{"formula": "Ta4O5S5", "sg": "P-1", "xc": "DFT (PBEsol)", "volume [Å³ per atom]": 23.3}
{"formula": "Pd-Au-Al compound PdAu5Al6", "sg": "C2/m", "xc": "MACE-MPA-0 (machine-learned potential)", "volume [Å³ per atom]": 17.0}
{"formula": "Si7C", "sg": "Amm2", "case": "(001)-plane biaxial strain: -3.6%", "xc": "DFT (PBE)", "density of states within about 0.2 eV of the Fermi level [states/eV per atom]": 0.114, "energy relative to the unstrained cell [meV/atom]": 27.36, "mean in-plane stress, positive in tension [GPa]": -6.926}
{"formula": "YLaSi2O7", "sg": "C2", "case": "fixed YLuSi2O7 cell", "xc": "r2SCAN meta-GGA", "mean electron effective mass [electron masses]": 0.61}
{"formula": "Be2C", "sg": "Fm-3m", "xc": "DFT (PBEsol)", "Poisson's ratio (Hill average)": 0.084, "longitudinal speed of sound in a polycrystal [km/s]": 14.49, "transverse speed of sound in a polycrystal [km/s]": 9.764, "elastic Debye temperature [K]": 1684, "lab value": "Poisson's ratio = 0.1 (ceramic, 298 K, hot pressed, 92% dense, 90-96% pure)"}
{"formula": "barium silver arsenide BaAgAs", "sg": "P63/mmc", "case": "uniaxial strain ε = -0.75% along [0001]", "xc": "SevenNet-l3i5+D3(BJ) (machine-learned potential)", "volume [Å³ per atom]": 27.2, "lab value": "unstrained BaAgAs (P63/mmc): volume = 27.32 Å³/atom (diffraction)"}
{"formula": "mercury titanium selenide Hg2TiSe4", "sg": "I-4", "xc": "RPBE", "volume [Å³ per atom]": 31.6}
{"formula": "VWGeSi3", "sg": "Amm2", "xc": "DFT (PBEsol)", "volume [Å³ per atom]": 13.4}